Computed values

DFT-PBEsol gives hexagonal La2O3 (P-3m1) (-1.5% uniaxial strain along [11-20]) an elastic strain energy of 1.049 meV/atom and a uniaxial stress (tension positive) of -1.434 GPa.

HSE06+D3(BJ) gives 1T-palladium disulfide a mean atomic volume of 16.1 A^3/atom. In the lab, PdS2 (Pbca) shows a volume of 18.99 Å³/atom (diffraction).

DFT-r2SCAN gives ZrIr₂Ga (P4/mmm) a D_calc of 14.33 g cm⁻³, an avg. NN distance rNN of 2.762 Å, an a-axis length of 4.189 Å, a c of 3.603 Å and an average nearest-neighbor distance at the 12-coordinate Ga site of 2.829 Å.

DFT-r2SCAN predicts that InBr₂I (P6₃/mmc) has an electron effective mass m* of 0.68 m0.

PET-MAD-S 1.6 (machine-learned potential) predicts that Cd₅ZnS₅Se (P3m1) has a C44 of 14.10 GPa, an isotropic Poisson ratio (VRH) of 0.372, an isotropic aggregate VP of 4.158 km s⁻¹, a transverse acoustic velocity vT in polycrystalline form of 1.875 km s⁻¹ and a Debye temperature from elastic constants of 215.6 K.

DFT-r2SCAN gives Nb4Al3 (P6/mmm) a ρ(300 K) of 49.9 μΩ cm.

r²SCAN+D4 gives CaMgBiCl (R3̄m) a hole effective mass (harmonic mean over directions) of 0.332 m0.

GFN1-xTB (tight binding) gives Ag3CuCl4 (I-42m) (+3.6% biaxial strain in the (100) plane, other dimensions held) an elastic strain energy of 18.21 meV/atom and a ⟨σ∥⟩ (tension positive) of 2.950 GPa.

DFT-PBEsol predicts that Na₄Br₂IClF₄ (Amm2) has a bulk modulus K of 20 GPa.

DFT-PBEsol gives LaLuCu₂O₂Te₂ (P4mm) (remark: without LO-TO splitting) a maximum zone-center phonon frequency (no LO-TO splitting) of 454 cm^-1.

PBEsol+SOC predicts that SrZnSb (P6₃/mmc) has a DOS near EF (about ±0.2 eV) of 0.535 states/eV per atom.

r²SCAN+D3(BJ) gives MgCdSnS₃ (P3m1) a lowest optical phonon frequency at Γ (imaginary shown as negative) of 60.67 cm^-1, a mean electronic dielectric constant ε∞ of 9.385 and a zero-frequency electronic refractive index (directional average) of 3.063.